DFT results

Calculations on BaSrZr2O6 (Fm-3m) with DFT (r2SCAN) yield a calculated band gap of 3.82 eV.
Calculations on SnSrHf2O6 (P4/mmm) (at 3 GPa) with DFT (LDA) yield a calculated band gap of 2.92 eV.
With DFT-PBEsol, we obtain for Ruddlesden–Popper dipotassium nickel tetrafluoride (remark: doubtful) a calculated band gap of 1.53 eV.
With rev-vdW-DF2, we obtain for La2PbHfO6 (R-3) (at 6 GPa) a calculated band gap of 2.04 eV.
As measured, GeO2 (rutile, P42/mnm) has a band gap of 4.68 eV. Calculations on GeO2 (germanium(IV) oxide) (C2/m) with HSE03 yield a calculated band gap of 2.91 eV.
Calculations on HfZrSe4 (I-4m2) with RPBE yield a calculated band gap of 0.32 eV.
In experiments on HgS (α (trigonal)), the band gap is 2.0 eV. Calculations on HgS (P63mc) (started as P63mc (form 1)) with hybrid DFT (HSE06) yield a calculated band gap of 0.43 eV.
Calculations on Mo3CrS4Se4 (P3m1) (+1.6% uniaxial strain along [11-20]) with DFT-PBE yield a calculated band gap of 0.00 eV.
Calculations on Sr2HfPbO6 (Fm-3m) (at 1.5 GPa) with DFT-PBEsol yield a calculated band gap of 2.71 eV.
Calculations on LaPbAlHfO6 (F-43m) with HSE03 yield a calculated band gap of 4.50 eV.
As measured, HfTiO4 (orthorhombic, Pbcn) has an optical gap of 3.42 eV (film, as deposited, indirect allowed transition, XPS Hf:Ti 0.48:0.52, optical absorption). Calculations on HfTiO4 (hafnium titanate) (R-3m) with GW (G₀W₀@PBE) yield a calculated band gap of 2.91 eV.
With LAK, we obtain for CuIn2PS2 (I-4m2) a calculated band gap of 0.57 eV.
Calculations on Mg2ZnO3 (P-3m1) (+2% biaxial strain in the (0001) plane, other dimensions held) with GW (G₀W₀@PBE) yield a calculated band gap of 5.16 eV.
In experiments on Ge2SSe (alloy, Pnma) at ambient pressure, the band gap is 1.38 eV (polarised absorption and photoreflectance). Calculations on Ge2SSe (R-3m) (at 2 GPa) with GW (G₀W₀@PBE) (remark: doubtful: the gap is so narrow that the bands may be crossed or inverted) yield a calculated band gap of 0.05 eV.
With DFT-PBEsol, we obtain for diopside (CaMgSi2O6) (C2/c) (+1% biaxial strain in the (001) plane) a calculated band gap of 5.11 eV.
With DFT-PBEsol, we obtain for IrNiGeSi (Pmn21) (on the lattice of IrPtGeSi) a calculated band gap of 0.00 eV.
Calculations on TiSn3S8 (R-3m) with hybrid DFT (HSE06) yield a calculated band gap of 1.32 eV.
Calculations on Ce3ZrO8 (C2/m) with HSE03 yield a calculated band gap of 3.40 eV.
With DFT (r2SCAN), we obtain for HfTiZr2O8 (I-42m) (+2.25% biaxial strain in the (001) plane) a calculated band gap of 3.75 eV.
When Mo0.25W0.75S2 (alloy, P63/mmc) is measured, the optical gap is 1.9 eV (1 layer, reflectance contrast at room temperature). With PBE+D3(BJ), we obtain for W3MoS8 (Imm2) a calculated band gap of 0.85 eV.
With PBE0, we obtain for TiSiO4 (titanium orthosilicate) (C2) a calculated band gap of 6.18 eV.
In the lab, unstrained LiInO2 (tetragonal, I41/amd) shows a band gap of 4.0 eV (powder, UV-vis diffuse reflectance). Calculations on LiInO2 (I41/amd) (+1.2% biaxial strain in the (100) plane) with HSE06@PBE yield a calculated band gap of 3.23 eV.
With HSE06@PBE, we obtain for CdZnS2 (R3m) (-1.6% uniaxial strain along [0001]) a calculated band gap of 2.37 eV.
Calculations on HfZrGe2Se8 (P2) with MS2 yield a calculated band gap of 0.95 eV.